Formula & Space group & Case & Theory & Remark & Result & measured \\
\hline
half-Heusler ErPdSb & - & - & MS2 & - & atomic volume 22.6 Å³/atom & - \\
Ba2B10O17 & P-1 & on the r2SCAN structure & HSE & it relaxed far from the starting structure & calculated energy gap 7.63 eV & - \\
rock-salt LaTe & Fm-3m & - & r2SCAN+D4 & - & a 6.473 Å & a = 6.41 Å (rock-salt) \\
manganese metasilicate clinopyroxene & - & - & BLYP & - & shear modulus (isotropic average) 26.2 GPa; isotropic modulus of elasticity E 73.0 GPa; isotropic Poisson ratio ν 0.395; elastic stiffness c11 220 GPa; elastic stiffness c12 90.5 GPa; elastic stiffness c13 108 GPa & - \\
antifluorite lithium telluride & - & - & AM05 & - & atomic volume 22.8 Å³/atom & volume 22.93 Å³/atom (diffraction) \\
orthorhombic RbPSe$_6$ & Pca2$_1$ & cell and ions relaxed in r2SCAN+rVV10 & G₀W₀@r2SCAN & - & calculated energy gap 2.95 eV & - \\
β-pyrochlore CsOs$_2$O$_6$ & - & - & BEEF-vdW & - & magnetic moment 0.00 μB/atom & - \\
tetragonal bismuth oxyselenide (Bi$_2$O$_2$Se) & I4/mmm & - & revPBE+D3 & - & optical permittivity ε$_{opt}$ 12.5 & electronic permittivity 13.3 (single crystal, in the basal plane, infrared reflectivity fit) \\